{"compound": "cubic BaSnO3", "space_group": "Pm-3m", "method": "rigid-ion Morse (force field)", "polycrystalline longitudinal sound velocity [km s⁻¹]": 6.207, "polycrystalline shear wave velocity [km s⁻¹]": 3.581, "Debye temperature from elastic constants [K]": 490.6, "measured": "longitudinal speed of sound = 6150 m/s (cubic, single crystal, 298 K), transverse speed of sound = 3.82 km/s (polycrystal, 95% dense, 295 K, ultrasonic pulse-echo), Debye temperature = 497 K (single crystal, calorimetric, flux-grown, undoped)"}
{"compound": "L12 Pd3Sn", "space_group": "Pm-3m", "method": "DFT-PBE", "polycrystalline longitudinal sound velocity [km s⁻¹]": 4.495, "polycrystalline shear wave velocity [km s⁻¹]": 2.229, "Debye temperature from elastic constants [K]": 292.6}
{"compound": "AuIn₅S₈", "space_group": "#216", "method": "DFT-PBE", "polycrystalline longitudinal sound velocity [km s⁻¹]": 4.154, "polycrystalline shear wave velocity [km s⁻¹]": 1.916, "Debye temperature from elastic constants [K]": 222.8}
{"compound": "gallium(III) antimonide", "system": "with the lattice vectors of InSb", "method": "DFT-PBE", "polycrystalline longitudinal sound velocity [km s⁻¹]": 3.068, "polycrystalline shear wave velocity [km s⁻¹]": 2.139, "Debye temperature from elastic constants [K]": 208.6, "measured": "unstrained GaSb (zincblende, F-43m): Debye temperature = 266 K (300 K)"}
{"compound": "Hf₃ZrC₄", "space_group": "#221", "system": "with the lattice vectors of Hf₃TaC₄", "method": "MACE-MPA-0 (machine-learned potential)", "polycrystalline longitudinal sound velocity [km s⁻¹]": 7.335, "polycrystalline shear wave velocity [km s⁻¹]": 4.374, "Debye temperature from elastic constants [K]": 626.9}
{"compound": "LiInPtSn", "space_group": "#216", "method": "PET-MAD-S 1.6 (machine-learned potential)", "polycrystalline longitudinal sound velocity [km s⁻¹]": 3.352, "polycrystalline shear wave velocity [km s⁻¹]": 1.298, "Debye temperature from elastic constants [K]": 167.2}
{"compound": "columbium", "method": "MEAM (force field)", "polycrystalline longitudinal sound velocity [km s⁻¹]": 5.018, "polycrystalline shear wave velocity [km s⁻¹]": 1.931, "Debye temperature from elastic constants [K]": 248.8, "measured": "longitudinal speed of sound = 5.122 km/s (cubic, 0 K), transverse speed of sound = 2100 m/s (bcc), Debye temperature = 277 K (calorimetric, low-temperature specific heat)"}
{"compound": "LiMgF3", "space_group": "Pm-3m", "method": "SevenNet-l3i5 (machine-learned potential)", "polycrystalline longitudinal sound velocity [km s⁻¹]": 6.905, "polycrystalline shear wave velocity [km s⁻¹]": 3.965, "Debye temperature from elastic constants [K]": 573.7}
{"compound": "Rb₄CrS₄", "space_group": "#215", "method": "PET-OMat-S (machine-learned potential)", "polycrystalline longitudinal sound velocity [km s⁻¹]": 2.627, "polycrystalline shear wave velocity [km s⁻¹]": 1.430, "Debye temperature from elastic constants [K]": 147.5}
{"compound": "α-caesium lead chloride", "system": "at a pressure of 2 GPa", "method": "PET-MAD-S 1.6+D3(BJ) (machine-learned potential)", "polycrystalline longitudinal sound velocity [km s⁻¹]": 3.337, "polycrystalline shear wave velocity [km s⁻¹]": 1.608, "Debye temperature from elastic constants [K]": 166.8, "measured": "CsPbCl3 (cubic perovskite, Pm-3m) at ambient pressure: longitudinal speed of sound = 2.594 km/s (323 K, isotropic Hill average from single-crystal constants, pulse ultrasonic elastic constants), transverse speed of sound = 1.166 km/s (323 K, isotropic Hill average from single-crystal constants, pulse ultrasonic elastic constants), Debye temperature = 119 K (single crystal, 323 K, from elastic constants, isotropic Hill average from single-crystal elastic constants, ultrasonic pulse)"}
{"compound": "antifluorite dimagnesium germanide", "space_group": "#225", "method": "DFT-PBEsol", "polycrystalline longitudinal sound velocity [km s⁻¹]": 5.982, "polycrystalline shear wave velocity [km s⁻¹]": 3.760, "Debye temperature from elastic constants [K]": 443.7, "measured": "Debye temperature = 363 K (300 K)"}
{"compound": "Li2TlPb", "space_group": "Fm-3m", "system": "on the lattice of Li2CdPb", "method": "DFT-PBE", "polycrystalline longitudinal sound velocity [km s⁻¹]": 2.753, "polycrystalline shear wave velocity [km s⁻¹]": 1.385, "Debye temperature from elastic constants [K]": 169.9}
{"compound": "L12 TiNi3", "space_group": "Pm-3m", "method": "EAM (force field)", "polycrystalline longitudinal sound velocity [km s⁻¹]": 5.386, "polycrystalline shear wave velocity [km s⁻¹]": 2.807, "Debye temperature from elastic constants [K]": 406.2}
{"compound": "ZrC", "space_group": "Fm-3m", "system": "on the lattice of TaC", "method": "DFT-PBE", "polycrystalline longitudinal sound velocity [km s⁻¹]": 9.475, "polycrystalline shear wave velocity [km s⁻¹]": 5.423, "Debye temperature from elastic constants [K]": 801.0, "measured": "unstrained ZrC (NaCl type, Fm-3m): Debye temperature = 649 K (calorimetric)"}
{"compound": "Ba₂HgTeO₆", "space_group": "#225", "method": "PET-OMat-S (machine-learned potential)", "polycrystalline longitudinal sound velocity [km s⁻¹]": 4.460, "polycrystalline shear wave velocity [km s⁻¹]": 2.109, "Debye temperature from elastic constants [K]": 281.7}
{"compound": "HfCu", "space_group": "#221", "method": "MACE-MPA-0 (machine-learned potential)", "polycrystalline longitudinal sound velocity [km s⁻¹]": 3.908, "polycrystalline shear wave velocity [km s⁻¹]": 1.965, "Debye temperature from elastic constants [K]": 255.8}
{"compound": "rock-salt germanium(II) selenide", "space_group": "#225", "method": "DFT-PBEsol", "polycrystalline longitudinal sound velocity [km s⁻¹]": 4.788, "polycrystalline shear wave velocity [km s⁻¹]": 2.927, "Debye temperature from elastic constants [K]": 346.4}
{"compound": "LaPd₃Se₄", "space_group": "#223", "method": "DFT-PBE", "remark": "doubtful", "polycrystalline longitudinal sound velocity [km s⁻¹]": 4.070, "polycrystalline shear wave velocity [km s⁻¹]": 1.868, "Debye temperature from elastic constants [K]": 221.8}
{"compound": "NbCo₂Al", "space_group": "#123", "method": "DFT-r2SCAN", "polycrystalline longitudinal sound velocity [km s⁻¹]": 6.537, "polycrystalline shear wave velocity [km s⁻¹]": 3.620, "Debye temperature from elastic constants [K]": 508.1}
{"compound": "L12 MnZn3", "space_group": "Pm-3m", "method": "DFT-PBE", "remark": "not the ground state", "polycrystalline longitudinal sound velocity [km s⁻¹]": 4.360, "polycrystalline shear wave velocity [km s⁻¹]": 2.407, "Debye temperature from elastic constants [K]": 331.7}
{"compound": "MgYAuSn", "space_group": "F-43m", "method": "PET-OMat-S (machine-learned potential)", "polycrystalline longitudinal sound velocity [km s⁻¹]": 3.322, "polycrystalline shear wave velocity [km s⁻¹]": 1.370, "Debye temperature from elastic constants [K]": 162.5}
{"compound": "pyrite-type CdS₂", "space_group": "#205", "method": "PET-MAD-S 1.6 (machine-learned potential)", "polycrystalline longitudinal sound velocity [km s⁻¹]": 4.624, "polycrystalline shear wave velocity [km s⁻¹]": 2.427, "Debye temperature from elastic constants [K]": 291.7}
{"compound": "cubic SrRuO3", "space_group": "Pm-3m", "method": "MACE-MPA-0 (machine-learned potential)", "polycrystalline longitudinal sound velocity [km s⁻¹]": 6.313, "polycrystalline shear wave velocity [km s⁻¹]": 3.059, "Debye temperature from elastic constants [K]": 439.6, "measured": "SrRuO3 (Pnma): longitudinal speed of sound = 6.312 km/s (polycrystal, 295 K, experimental column of Table IV), transverse speed of sound = 3.083 km/s (polycrystal, 295 K, experimental column of Table IV); SrRuO3 (orthorhombic distorted perovskite, Pnma): Debye temperature = 368 K (ceramic, calorimetric, thermal relaxation calorimetry)"}
{"compound": "CoMgCr₄O₈", "space_group": "#216", "method": "PET-OMat-S (machine-learned potential)", "remark": "not the ground state", "polycrystalline longitudinal sound velocity [km s⁻¹]": 7.768, "polycrystalline shear wave velocity [km s⁻¹]": 4.204, "Debye temperature from elastic constants [K]": 629.8}
{"compound": "Ba₃PbO", "space_group": "#221", "system": "with the lattice vectors of Sr₃PbO", "method": "SevenNet-l3i5 (machine-learned potential)", "polycrystalline longitudinal sound velocity [km s⁻¹]": 3.946, "polycrystalline shear wave velocity [km s⁻¹]": 1.695, "Debye temperature from elastic constants [K]": 186.8}
{"compound": "FeTi", "space_group": "Pm-3m", "method": "EAM (force field)", "polycrystalline longitudinal sound velocity [km s⁻¹]": 5.930, "polycrystalline shear wave velocity [km s⁻¹]": 3.014, "Debye temperature from elastic constants [K]": 416.6, "measured": "Debye temperature = 529 K (CsCl type, Mossbauer lattice temperature from 78-295 K slope, bare Fe atom mass assumed, 57Fe Mossbauer recoil-free fraction)"}
{"compound": "CaLaTi₂O₆", "space_group": "#225", "method": "MACE-MPA-0 (machine-learned potential)", "polycrystalline longitudinal sound velocity [km s⁻¹]": 7.972, "polycrystalline shear wave velocity [km s⁻¹]": 4.302, "Debye temperature from elastic constants [K]": 622.8}
{"compound": "AgAl₃", "space_group": "#221", "method": "EAM (force field)", "polycrystalline longitudinal sound velocity [km s⁻¹]": 5.319, "polycrystalline shear wave velocity [km s⁻¹]": 2.420, "Debye temperature from elastic constants [K]": 317.8}
{"compound": "copper", "method": "DFT (LDA)", "remark": "doubtful", "polycrystalline longitudinal sound velocity [km s⁻¹]": 5.428, "polycrystalline shear wave velocity [km s⁻¹]": 2.596, "Debye temperature from elastic constants [K]": 392.2, "measured": "longitudinal speed of sound = 4.7 km/s (mean value), transverse speed of sound = 2.304 km/s (fcc, resonant ultrasound spectroscopy), Debye temperature = 315 K (fcc)"}
{"compound": "CsCl-type LaHg", "space_group": "Pm-3m", "method": "MACE-MPA-0 (machine-learned potential)", "polycrystalline longitudinal sound velocity [km s⁻¹]": 2.684, "polycrystalline shear wave velocity [km s⁻¹]": 1.260, "Debye temperature from elastic constants [K]": 135.7}
{"compound": "V4CN3", "space_group": "Pm-3m", "method": "GFN1-xTB (tight binding)", "polycrystalline longitudinal sound velocity [km s⁻¹]": 6.872, "polycrystalline shear wave velocity [km s⁻¹]": 3.706, "Debye temperature from elastic constants [K]": 605.2}
{"compound": "MgCu2-type SrAl₂", "space_group": "#227", "method": "PET-OMAD-S (machine-learned potential)", "polycrystalline longitudinal sound velocity [km s⁻¹]": 5.323, "polycrystalline shear wave velocity [km s⁻¹]": 3.235, "Debye temperature from elastic constants [K]": 374.6}